Computed values

Q: What does DFT-LDA give for Cu3Ir in P4/nmm?
A: The N(E) within ~0.2 eV of EF is 0.428 states/eV per atom.

Q: What does r²SCAN+D3(BJ) give for Zr substituting for Y (next to 1 Cl) in Y2I2Cl in C2/m (1 in 12)?
A: The lattice parameter along the a axis is 17.25 angstrom, the unit-cell edge length b is 3.976 angstrom, the lattice parameter c is 12.02 angstrom, the avg. dopant–NN distance is 2.620 angstrom and the change in cell volume per atom is -0.891 %.

Q: What does r2SCAN meta-GGA give for Sc2SnO2 in I4/mmm?
A: The B0 is 80 GPa.

Task: estimate the r2SCAN meta-GGA result for the (0 1 0) facet of CsAsH2 in Cm (11.9 Å thin film).
Answer: calculated electronic band gap 2.23 eV

Q: What does rev-vdW-DF2 give for a substitutional indium impurity at the silver site (11-fold site) in Al4Ag6Y in P-6m2 (on 1 of 18 sublattice sites) (remark: doubtful)?
A: The N(E) within ~0.4 eV of EF is 0.281 states/eV per atom.

Task: estimate the HSE06 hybrid DFT result for the (0 1 0) facet of SnAg2Se2Te in Cmc21 (7.5 Å thin film).
Answer: calculated electronic band gap 1.52 eV

Q: What does GW (G0W0@r²SCAN) give for ordered MoS1.5Te0.5 in P-3m1?
A: The calculated largest eigenvalue gap in the neighborhood of the Fermi level is 0.517 eV and the calculated ε(lowest unoccupied) − ε(highest occupied) is 0.517 eV.

Q: What does r²SCAN+SOC give for a substitutional bismuth impurity at the arsenic site in GaRh2BaAs in I4mm (on 1 of 5 sublattice sites)?
A: The N(E) within ~0.4 eV of EF is 0.346 states/eV per atom.

Q: What does OFR2 give for K2AsOF5 in I4mm?
A: The atomic volume is 15.0 Å^3/atom.

Task: estimate the MACE-MPA-0 (machine-learned potential) result for Al5IrNiCo2Pt in Cm.
Answer: atomic volume 12.8 Å^3/atom

Task: estimate the HSE06 hybrid DFT result for Al substituting for Zn in CaZnSb2 in C2/m (1 in 8).
Answer: calculated ε(lowest unoccupied) − ε(highest occupied) 0.000 eV

Q: What does MVS give for a (001) thin film of InAu (≈13 Å thick, In → Sn substitution at the outermost In sites) (remark: doubtful)?
A: The N(E) within ~0.2 eV of EF is 0.388 states/eV per atom.

Task: estimate the HSE12s result for a neutral vacancy on the palladium sublattice (6-fold site) in Pd3Ca2Sb2 in C2/m (28-atom simulation cell).
Answer: N(E) within ~0.4 eV of EF 0.338 states/eV per atom

Task: estimate the r2SCAN meta-GGA result for the (110) surface of Sc5IrIn4 in P4/mmm (8.9 Å film).
Answer: surface formation energy 1.16 J/m2

Q: What does PET-OMat-S (machine-learned potential) give for YAg2In in Fm-3m?
A: The ΔEf is -0.38 eV/atom.

Q: What does DFT (PBEsol) give for neutral thallium on the cesium site in MnTlCs2Cl6 in Fm-3m (pure-element reservoirs, 40-atom supercell)?
A: The E_f is 2.59 eV.

Q: What does r²SCAN+D3(BJ)+SOC give for the (1 0 0) facet of ordered Mg0.5Zn0.5Te in Pna21 (11.4 Å thin film) (remark: doubtful: it includes the strain energy of another functional's geometry)?
A: The surface formation energy is 0.42 J/m2.

Task: estimate the vdW-DF-cx result for a substitutional zinc impurity at the aluminum site in TaAlPb2O6 in R-3 (on 1 of 4 sublattice sites).
Answer: calculated largest eigenvalue gap in the neighborhood of the Fermi level 2.771 eV and calculated ε(lowest unoccupied) − ε(highest occupied) 0.000 eV

Q: What does optB88-vdW give for the (10-11) facet of AlB2 in P6/mmm (14.2 Å thin film)?
A: The N(E) within ~0.2 eV of EF is 0.086 states/eV per atom.

Task: estimate the rVV10 result for GaS in R-3m.
Answer: calculated largest eigenvalue gap in the neighborhood of the Fermi level 1.016 eV and calculated ε(lowest unoccupied) − ε(highest occupied) 1.016 eV
Experiment gives GaS (3-layer polytype, R-3m) a band gap of 2.55 eV (film, room-temperature photoluminescence).

Q: What does HISS+SOC give for a (100) thin film of CsHSe (around 10 Å in thickness, indices relative to the ordered structure's axes, outermost Cs exchanged for Tl)?
A: The electron affinity (EA) is 2.57 eV.

Task: estimate the HSE06 hybrid DFT result for the (11-20) surface of SnGe3Se3Te in R3m (10.1 Å film).
Answer: ionization potential (IP) 5.02 eV

Q: What does DFT (PBEsol) give for Sn8AuCu in C222?
A: The N(E) within ~0.4 eV of EF is 0.434 states/eV per atom and the ΔE_mix vs. Ccce AuSn4 and Ccce CuSn4 is 1.843 meV atom⁻¹.

Q: What does HSE06 hybrid DFT give for the (100) surface of GeSiC in I-4m2 (10.0 Å film)?
A: The E_vac − EF is 4.49 eV.